First-principles data

Calculations on SrHfCu<sub>4</sub>Al<sub>2</sub> (P-6m2, No. 187) with hybrid DFT (HSE06) yield a density of states within about 0.4 eV of the Fermi level of 0.366 states/eV per atom.
With LDA (VWN), we obtain for substitutional gold on the platinum site (next to 3 Ge, 5 Pt and 2 Si) in ordered Pt<sub>3</sub>Ge<sub>1.5</sub>Si<sub>0.5</sub> (C2/m, No. 12) (1 out of 18) a density of states within about 0.4 eV of the Fermi level of 0.350 states/eV per atom.
Calculations on the (100) facet of Pt<sub>2</sub>CuIn (I4/mmm, No. 139) (d<sub>slab</sub> = 8.1 Å) with HSE12s yield a theoretical band gap of 0.0 eV.
With DFT (r2SCAN), we obtain for substitutional phosphorus on the sulfur site in BiGaO<sub>2</sub>S (P4mm, No. 99) (1 out of 6) a net spin moment of the cell of 1 μB and a largest spin moment on one atom of 0.313 μB.
Calculations on Ge substituting for Ga in MgPd2Ga (P63/mmc) (1 in 8) with DFT (r2SCAN) yield a density of states within about 0.4 eV of the Fermi level of 0.380 states/eV per atom.
Calculations on Ge substituting for P in LiHAlPO5 (P-1) (1 in 4) with DFT (PBEsol) yield a net spin moment of the cell of 1 μB and a largest spin moment on one atom of 0.236 μB.
Calculations on substitutional chlorine on the nitrogen site (next to 3 Hf and 3 Zr) in ordered Hf<sub>0.375</sub>Zr<sub>0.625</sub>N (R-3m, No. 166) (1 out of 16) with DFT (r2SCAN) yield a lattice constant a of 6.509 Å, a lattice constant c of 16.06 Å, a mean distance from the doped site to its 6 nearest neighbours of 2.550 Å and a change in volume per atom of 3.245 %.
With optB88-vdW, we obtain for neutral hydrogen in an interstitial position in RhPd<sub>3</sub>Te<sub>6</sub> (R3, No. 146) (30-atom cell, μ<sub>i</sub> = μ<sub>i</sub>(pure element)) (remark: doubtful: it includes the strain energy of another functional's geometry) a formation energy of 0.6 eV.
With r2SCAN+rVV10, we obtain for Sc<sub>2</sub>Au<sub>2</sub>Zn<sub>3</sub> (C2/m, No. 12) a formation energy of -0.6 eV per atom.
With mBEEF, we obtain for Si substituting for N in Li7AuN2 (Cmmm) (1 in 12) (remark: doubtful: it includes the strain energy of another functional's geometry) a substitution energy of 2.6 eV.
With HSE06+D3, we obtain for HfZrS4 (C2/c) a volume of 23 Å³ per atom.
With DFT (PBEsol), we obtain for BaPt<sub>2</sub>InSn (P2<sub>1</sub>/m, No. 11) a lowest optical phonon at the zone centre (negative if imaginary) of 39.50 cm⁻¹.
With vdW-DF2, we obtain for a neutral silicon vacancy (site 3 of 4) in Sn<sub>2</sub>Si<sub>4</sub>C<sub>3</sub>Ge<sub>3</sub> (Pm, No. 6) (cell size N<sub>atoms</sub> = 24) a density of states within about 0.4 eV of the Fermi level of 0.251 states/eV per atom.
Calculations on the (110) facet of Rb<sub>2</sub>Pt<sub>3</sub>S<sub>4</sub> (Fmmm, No. 69) (d<sub>slab</sub> = 8.3 Å) with hybrid DFT (HSE06) yield a theoretical band gap of 0.0 eV.
Calculations on the (101) facet of W<sub>5</sub>Mo (P4/mmm, No. 123) (d<sub>slab</sub> = 12.0 Å) with DFT (r2SCAN) yield a work function of 4.0 eV.
With HISS+SOC, we obtain for the (001) facet of BaTiO<sub>3</sub> (C2/m, No. 12) (d<sub>slab</sub> = 18.1 Å) an electron affinity of 2.1 eV. When BaTiO3 (P4mm) is measured, the electron affinity is 3.82 eV.
With DFT (r2SCAN), we obtain for a neutral gallium-on-tin antisite in In<sub>6</sub>GaSn<sub>2</sub> (C2/m, No. 12) (cell size N<sub>atoms</sub> = 27) a density of states within about 0.4 eV of the Fermi level of 0.442 states/eV per atom.
Calculations on NiAl<sub>2</sub>O<sub>4</sub> spinel with hybrid DFT (HSE06) yield a largest spin moment on one atom of 1.718 μB.
With MACE-MPA-0 (machine-learned potential), we obtain for a neutral Tb vacancy defect (Vac(Tb)) in Co₃TbB₂ (No. 191) (36-atom supercell, elemental reference states) a formation energy of 3.0 eV.
Calculations on ordered Li<sub>0.5</sub>Na<sub>0.5</sub>PbBr<sub>2.5</sub>Cl<sub>0.5</sub> (P1, No. 1) with hybrid DFT (HSE06) yield a volume of 31 Å³ per atom.
With hybrid DFT (HSE06), we obtain for a substitutional aluminum atom (site 1 of 4) in Si (C2/m, No. 12) (with 3.12% aluminum) a theoretical widest gap near the Fermi level of 0.648 eV and a theoretical gap between filled and empty levels of 0.000 eV. In the lab, undoped Si (diamond cubic, Fd-3m) shows a band gap of 1.1 eV.
Calculations on the (010) facet of InSb<sub>3</sub>Se<sub>6</sub> (P2<sub>1</sub>/m, No. 11) (d<sub>slab</sub> = 4.1 Å) with HSEsol yield a theoretical smallest direct gap of 2.043 eV.
With rVV10, we obtain for MnNb<sub>2</sub>S<sub>4</sub>Se<sub>2</sub> (P3m1, No. 156) (remark: not the ground state) a density of states within about 0.4 eV of the Fermi level of 0.639 states/eV per atom, a spin polarisation near the Fermi level of -11.41 % and a largest spin moment on one atom of 2.710 μB.
Calculations on the (11-20) facet of PbSnSe<sub>2</sub> (R-3m, No. 166) (d<sub>slab</sub> = 4.3 Å) with DFT (r2SCAN) yield an electron affinity of 3.3 eV.
Calculations on YRh<sub>4</sub>Ga<sub>2</sub>Al (R-3m, No. 166) with DFT (PBEsol) yield an elastic constant C33 of 189.4 GPa, an elastic constant C44 of 68.38 GPa, a Poisson's ratio (Hill average) of 0.332, a longitudinal speed of sound in a polycrystal of 5.187 km/s, a transverse speed of sound in a polycrystal of 2.600 km/s and an elastic Debye temperature of 354.0 K.
Calculations on SrTaNO2 (I4cm) with DFT (r2SCAN) yield an elastic constant C33 of 175.1 GPa, an elastic constant C44 of 111.2 GPa, a Poisson's ratio (Hill average) of 0.214, a longitudinal speed of sound in a polycrystal of 5.962 km/s, a transverse speed of sound in a polycrystal of 3.597 km/s and an elastic Debye temperature of 500.5 K.
Calculations on the (001) surface of MnRu3 (Pmmn) (9.2 Å film) with DFT (PBEsol) yield a work function of 4.8 eV.
With DFT (r2SCAN), we obtain for substitutional germanium on the carbon site (3-fold site) in CsC<sub>2</sub>N<sub>5</sub> (C2/c, No. 15) (with 6.25% germanium) a lattice constant a of 8.418 Å, a lattice constant b of 11.32 Å, a lattice constant c of 6.911 Å, a mean distance from the doped site to its 3 nearest neighbours of 1.818 Å and a change in volume per atom of 2.065 %.
Calculations on a nanosheet of Ge<sub>3</sub>AsP<sub>2</sub> (C2/m, No. 12) (layer count 1) with HSE06+D3(BJ) yield an electron affinity of 3.6 eV.
Calculations on a neutral P interstitial in Zr4GaPN2 (P-6m2) (32-atom cell, from the pure elements) with DFT (r2SCAN) (remark: doubtful: a reported test of magnetic order or of stability may not show what is said of it) yield a formation energy of -0.5 eV.
Calculations on ordered In<sub>0.5</sub>Ga<sub>0.5</sub>Te (I4/mcm, No. 140) with hybrid DFT (HSE06) (remark: doubtful: it includes the strain energy of another functional's geometry) yield a formation energy of -0.4 eV per atom.
Calculations on the (10-10) facet of Y<sub>3</sub>NiAl<sub>3</sub>Ge<sub>2</sub> (P-62m, No. 189) (d<sub>slab</sub> = 11.9 Å) with vdW-DF yield a density of states within about 0.2 eV of the Fermi level of 0.360 states/eV per atom.